crystal; symmetry; case; method; remark; result; observed
YPt2Li; I4/mmm; on the lattice of YPt2Cu; r2SCAN+SOC; -; "mean density of states in a window of roughly ±0.2 eV centred on E_F 0.475 states/eV per atom; average v_F 5.054 10⁵ m/s"; -
MgNbCo2; P4/mmm; -; DFT-PBEsol; -; "mean density of states in a window of roughly ±0.2 eV centred on E_F 0.809 states/eV per atom; spin polarisation in the vicinity of the Fermi level 27.81 %; isotropic shear modulus μ (Hill approximation) 60.50 GPa; Young's modulus E in the Hill approximation 156.4 GPa; second-order elastic constant C11 229.9 GPa; second-order elastic constant C12 137.7 GPa"; -
A15 V3Ge; -; -0.5% axial strain in the [001] direction; DFT-PBEsol; -; "mean density of states in a window of roughly ±0.2 eV centred on E_F 1.540 states/eV per atom; elastic strain energy -0.164 meV atom⁻¹; stress along the uniaxial loading direction (positive for tension) -0.254 GPa"; -
tetragonal In3MgSr; I-4m2, No. 119; -; DFT (r2SCAN); -; "mean density of states in a window of roughly ±0.2 eV centred on E_F 0.244 states/eV per atom; orientationally averaged unscreened plasma frequency 4.262 eV; in-plane Drude plasma frequency 4.743 eV; unscreened plasma frequency along c 3.084 eV; (ρλ)_avg over directions 25.46 10⁻¹⁶ Ω m²; bulk resistivity × MFP, basal plane 20.84 10⁻¹⁶ Ω m²"; -
InAlSb2; C222; -; DFT-PBEsol; -; "mean density of states in a window of roughly ±0.2 eV centred on E_F 0.375 states/eV per atom; average v_F 10.28 10⁵ m/s"; -
tetragonal VTaGe; I4/mmm, No. 139; -; HSE12s; -; mean density of states in a window of roughly ±0.2 eV centred on E_F 0.495 states/eV per atom; -
MgSc2Ga; P4/mmm; -; DFT (LDA); -; "mean density of states in a window of roughly ±0.2 eV centred on E_F 0.827 states/eV per atom; average v_F 2.842 10⁵ m/s"; -
C49 HfSi2; Cmcm, No. 63; +1% biaxial strain parallel to (010); hybrid DFT (HSE06); -; "mean density of states in a window of roughly ±0.2 eV centred on E_F 0.242 states/eV per atom; elastic strain energy 3.162 meV atom⁻¹; mean in-plane stress (negative in compression) 2.908 GPa"; -
FeS; P4/nmm; +2% uniaxial strain along [100]; DFT (r2SCAN); -; "mean density of states in a window of roughly ±0.2 eV centred on E_F 0.444 states/eV per atom; average v_F 3.586 10⁵ m/s"; -
tetragonal AuLaBaO4; I4mm, No. 107; using the BaLaCuO4 cell parameters; WC; -; mean density of states in a window of roughly ±0.2 eV centred on E_F 0.320 states/eV per atom; -
orthorhombic Sn2InPtBa; Imm2, No. 44; +1.6% biaxial strain parallel to (001); rev-vdW-DF2; -; "mean density of states in a window of roughly ±0.2 eV centred on E_F 0.442 states/eV per atom; elastic strain energy 3.491 meV atom⁻¹; mean in-plane stress (negative in compression) 1.176 GPa"; -
orthorhombic RhRu2YB2; Cmmm, No. 65; -; hybrid DFT (HSE06); -; mean density of states in a window of roughly ±0.2 eV centred on E_F 0.315 states/eV per atom; -
Sn2GeSi; P3m1; +1.5% biaxial strain in the (11-20) plane; rSCAN; -; "mean density of states in a window of roughly ±0.2 eV centred on E_F 0.206 states/eV per atom; average v_F 4.576 10⁵ m/s"; -
CuIr2; P-3m1; -; vdW-DF3-opt1; -; "mean density of states in a window of roughly ±0.2 eV centred on E_F 0.748 states/eV per atom; average v_F 5.568 10⁵ m/s"; -
Hf2SnN; R-3m; -; DFT-PBEsol; -; "mean density of states in a window of roughly ±0.2 eV centred on E_F 0.479 states/eV per atom; average v_F 5.994 10⁵ m/s; isotropic shear modulus μ (Hill approximation) 47.64 GPa; Young's modulus E in the Hill approximation 129.6 GPa; second-order elastic constant C11 250.3 GPa; second-order elastic constant C12 107.2 GPa"; -
rhombohedral Ta2C; R-3m, No. 166; using the Zr2C cell parameters; hybrid DFT (HSE06); -; "mean density of states in a window of roughly ±0.2 eV centred on E_F 0.391 states/eV per atom; average v_F 3.288 10⁵ m/s"; -
rhombohedral W2Nb2C3; R3m, No. 160; -; rev-vdW-DF2; -; mean density of states in a window of roughly ±0.2 eV centred on E_F 0.439 states/eV per atom; -
CoPdO2 delafossite; -; -1.6% biaxial strain parallel to (10-10); DFT (LDA); -; "mean density of states in a window of roughly ±0.2 eV centred on E_F 0.169 states/eV per atom; average v_F 5.085 10⁵ m/s"; -
hexagonal Al3Cu2Y; P6/mmm, No. 191; -; AM05; -; mean density of states in a window of roughly ±0.2 eV centred on E_F 0.257 states/eV per atom; -
tetragonal HfCaSb; P4/nmm, No. 129; -; hybrid DFT (HSE06); -; mean density of states in a window of roughly ±0.2 eV centred on E_F 0.251 states/eV per atom; -
hexagonal Li5Se; P-62m, No. 189; -; WC; -; mean density of states in a window of roughly ±0.2 eV centred on E_F 0.396 states/eV per atom; -
cubic Pt3HfB; Pm-3m, No. 221; using the HfRh3B cell parameters; hybrid DFT (HSE06); -; mean density of states in a window of roughly ±0.2 eV centred on E_F 0.478 states/eV per atom; -
CdGe2As2; R-3m; -; DFT (LDA); -; mean density of states in a window of roughly ±0.2 eV centred on E_F 0.262 states/eV per atom; -
VWC; P31m; on the lattice of TiWC; hybrid DFT (HSE06); -; mean density of states in a window of roughly ±0.2 eV centred on E_F 0.389 states/eV per atom; -
orthorhombic V3Ta2; Fmmm, No. 69; -; hybrid DFT (HSE06); -; mean density of states in a window of roughly ±0.2 eV centred on E_F 0.966 states/eV per atom; -
trigonal NbTaC; P31m, No. 157; -; optB86b-vdW; -; mean density of states in a window of roughly ±0.2 eV centred on E_F 0.392 states/eV per atom; -
AlB2-type CrB2; P6/mmm; +1.5% biaxial strain in the (11-20) plane; hybrid DFT (HSE06); -; "mean density of states in a window of roughly ±0.2 eV centred on E_F 0.175 states/eV per atom; spin polarisation in the vicinity of the Fermi level 4.37 %; highest spin moment of any atom 2.515 μB; elastic strain energy 6.271 meV atom⁻¹; mean in-plane stress (negative in compression) 8.434 GPa"; CrB2 (P6/mmm): ordered moment = 0.5 μB (for Cr, in a cycloidal order, by neutron scattering, on a very thin sample)
AgSnF6; P-1; +1.5% biaxial strain in the (001) plane; PBEsol+D3(BJ); -; mean density of states in a window of roughly ±0.2 eV centred on E_F 0.650 states/eV per atom; -
monoclinic SnGa2Te4; C2/m, No. 12; using the Ga2GeTe4 cell parameters; DFT-PBEsol; -; mean density of states in a window of roughly ±0.2 eV centred on E_F 0.338 states/eV per atom; -
trigonal VRuZr2N4; P3m1, No. 156; -; TPSS; -; mean density of states in a window of roughly ±0.2 eV centred on E_F 0.566 states/eV per atom; -
Sc4OSe3; Cmmm; -; DFT (r2SCAN); doubtful: the average over energy may be far from the value at the Fermi level itself, and can even change the other way; mean density of states in a window of roughly ±0.2 eV centred on E_F 0.411 states/eV per atom; -
BaAuAs; P-6m2; -; r2SCAN-L; -; mean density of states in a window of roughly ±0.2 eV centred on E_F 0.071 states/eV per atom; -